First-principles data

trigonal MgHgZnS3 (space group P3m1) by HSE06@PBE => theoretical band gap 1.9 eV
Al4Ga2Se3S3, ultrathin sheet by HSEsol => theoretical band gap 2.8 eV
rhombohedral InGaSSe (space group R3m), ultrathin sheet, 4 layers by HSE06@PBE => theoretical band gap 1.0 eV
orthorhombic InGa2P3 (space group Cmc21) by HSE06@PBE => theoretical band gap 1.9 eV
1T-HfS2 (space group P-3m1), sheet, 1 layer by HSE06@PBE => theoretical band gap 2.1 eV; vs experiment: bulk HfS2 (P-3m1): band gap = 1.9 eV
In3Al2As2P3 (space group Cm) by r²SCAN0 => theoretical band gap 2.5 eV
zinc-blende aluminium nitride by PBEsol+D3 => theoretical band gap 3.2 eV; vs experiment: band gap = 5.34 eV (zinc blende, indirect)
hexagonal ordered Ta0.5Nb0.5C (space group P-6m2), (11-20) slab, 7.6 Å film by PW91 => theoretical band gap 0.0 eV
trigonal PtNi2 (space group P-3m1), (10-11) slab, 6.4 Å film by GGA-PBEsol => theoretical band gap 0.0 eV
galena (lead monosulfide) (space group Fm-3m), (001) slab, 14.9 Å film by WC => theoretical band gap 0.8 eV; vs experiment: bulk PbS (Fm-3m): band gap = 0.41 eV (bulk)
monoclinic ZnZrO3 (zinc zirconate) (space group C2/m) by PBE0+D3(BJ)-ATM => theoretical band gap 5.7 eV
rhombohedral Li4MgHg2Ge (space group R3m), (11-20) slab, 4.6 Å film by r²SCAN+SOC => theoretical band gap 0.0 eV
tetragonal TiTaO4 (space group I41md) by r²SCAN => theoretical band gap 0.0 eV
rhombohedral GeSb2Se4 (space group R3m), ultrathin sheet, 1 layer by HSEsol => theoretical band gap 0.3 eV
orthorhombic lanthanum scandium oxide (space group Pnma), (001) slab, 11.3 Å film by GGA-PBEsol => theoretical band gap 3.6 eV; vs experiment: bulk LaScO3 (Pnma): band gap = 6.0 eV (onset of optical conductivity)
trigonal Ta2CN (space group P3m1), (11-20) slab, 9.7 Å film by DFT-LDA => theoretical band gap 0.0 eV
thortveitite-type cadmium diarsenate by PBE+D3 => theoretical band gap 1.6 eV
GaAlN2 (space group Pmc21), (010) surface, 5.4 Å film by PBE0@PBE => theoretical band gap 4.3 eV
monoclinic Cd4SSeTe2 (space group Cm) by HSE06@PBE => theoretical band gap 0.8 eV
1T-hafnium(IV) selenide (space group P-3m1), ultrathin sheet, 3 layers by PBE0@PBE => theoretical band gap 1.8 eV; vs experiment: bulk HfSe2 (P-3m1): band gap = 1.1 eV
monoclinic CoPtGeSi (space group P21) by MS2 => theoretical band gap 0.0 eV
Rh3Co2Al5 (space group C2/m) by GGA-PBE => theoretical band gap 0.0 eV
hexagonal MoRu (space group P-6m2), (11-20) slab, 9.7 Å film by GGA-PBE => theoretical band gap 0.0 eV; vs experiment: bulk Mo0.5Ru0.5 (alloy): band gap = 0 eV (a metal, no gap)
Ta2CS, slab cut parallel to the (11-20) plane, about 8 Å thick (on the ordered crystal's own axes), with B for the outermost C by GGA-PBE => theoretical band gap 0.0 eV
PdTa2S4Se2 (space group Cm), sheet, 2 layers by PBE+D3(BJ) => theoretical band gap 0.0 eV
rhombohedral C (carbon) (space group R-3m) by PW91 => theoretical band gap 0.0 eV; vs experiment: C (phase not stated): band gap = 5.47 eV (300 K)
alpha-quartz germanium(IV) oxide, (0001) slab, 9.5 Å film by HSE06@PBE => theoretical band gap 5.2 eV; vs experiment: bulk GeO2 (hexagonal, quartz type, P3121): band gap = 6.6 eV
NaLiBi2O6 (space group R32) by HSE06@PBE => theoretical band gap 1.5 eV
monoclinic AlTaO4 (aluminum orthotantalate) (space group P2/c), (001) slab, 4.9 Å film by SCAN => theoretical band gap 3.1 eV
monoclinic Mg2CaCl6 (space group C2/m) by DFT-LDA => theoretical band gap 4.8 eV
rock-salt silver monochloride, (001) slab, 14.0 Å film by GLLB-SC => theoretical band gap 2.6 eV; vs experiment: bulk AgCl (rock-salt, Fm-3m): band gap = 3.2 eV (300 K, indirect)
monoclinic Co3Cu (space group C2/m) by GGA-PBEsol => theoretical band gap 0.0 eV